Computed values

Li3Bi (P63/mmc), uniaxial strain ∥ [0001]: -0.8% by DFT-PBE -> volume 21.0 Å³/atom
CsKNiF6 (F-43m), lattice parameters set to CsRbNiF6 values by DFT-HSE06 -> calculated band gap 4.34 eV
BaCaSn2O6 (P4/mmm) by DFT (LDA) -> bulk modulus 170 GPa
cubic Laves phase SrPd2 by DFT-PBEsol -> density of states within about 0.2 eV of the Fermi level 0.482 states/eV per atom, shear modulus (Hill average) 38.07 GPa, Young's modulus (Hill average) 101.0 GPa, elastic constant C11 135.6 GPa, elastic constant C12 77.18 GPa, elastic constant C44 45.47 GPa
Sb4P3I3 (Pm), at a pressure of 3 GPa by MACE-MPA-0 (machine-learned potential) -> volume 28.6 Å³/atom
Pd2Co6GeSi7 (Pm) by DFT-r2SCAN -> volume 12.4 Å³/atom
Pt8Ge3Si5 (Cm) by DFT-PBE (remark: doubtful: it includes the strain energy of another functional's geometry) -> energy of formation -0.57 eV/atom
wurtzite GaP (P63mc), -0.5% equibiaxial strain in (0001) by PET-MAD-S 1.6 (machine-learned potential) -> volume 20.1 Å³/atom; vs expt.: unstrained GaP (F-43m): volume = 20.24 Å³/atom (diffraction)